Simulation summary

GFN1-xTB (tight binding) predicts that AlGa5N6 (space group P3m1, trigonal) (ε_biax = +2.4% in the (0001) plane) has an atomic volume of 13.3 A^3/atom.
HSE06@PBE predicts that B2NP (space group R3m, rhombohedral) (ε_biax = +3% in the (0001) plane) has a calculated bandgap energy of 1.56 eV.
PET-OMAD-S (machine-learned potential) gives HfTiWN3 (space group P3m1) (remark: without LO-TO splitting) a highest phonon wavenumber at q = 0 (without LO–TO splitting) of 584 cm-1.
PET-OMat-S (machine-learned potential) gives Al10MoNb (space group R-3, rhombohedral) (ε_[0001] = -1%, uniaxial) a strain energy of 0.890 meV/atom and a uniaxial stress (tension positive) of -1.712 GPa.
MACE-MPA-0 (machine-learned potential) predicts that Cu (space group I4/mmm, tetragonal) has a total energy with respect to the body-centered cubic phase of -0.75 meV/atom.
GGA-PBE predicts that CsNbO3 (space group Amm2, orthorhombic) has an enthalpy of formation of -2.42 eV atom⁻¹.
PBE0@PBE gives a 2D form of Pt3S2Se3Te (+1% in-plane biaxial strain) a calculated E_g^dir of 2.765 eV.
PBE+D3(BJ) gives beta-N4Si3 an enthalpy of formation of -1.29 eV atom⁻¹. Measurements on it find a formation enthalpy of -828 kJ/mol (powder, 298.15 K, fluorine combustion calorimetry).
PET-MAD-S 1.6 (machine-learned potential) gives cubic CW an atomic volume of 10.3 A^3/atom. In experiments on CW (P-6m2), the volume is 10.38 Å³/atom (diffraction).
GGA-PBE gives TaTi (space group Cmmm, orthorhombic) a lowest optical phonon frequency at Γ (imaginary shown as negative) of -38.63 cm-1.
GGA-PBEsol gives LaO4Ta (space group C2/c, monoclinic) a crystal density of 7.851 g/cm^3, a nearest-neighbor distance averaged over all atoms of 1.985 angstrom, a cell length a of 7.178 angstrom, a b-axis length of 11.38 angstrom, a unit-cell edge length c of 5.121 angstrom and a β (conventional cell) of 129.0 °.
GGA-PBE gives BaHf3O9Sr2 (space group P-3m1, trigonal) an enthalpy of formation of -3.43 eV atom⁻¹.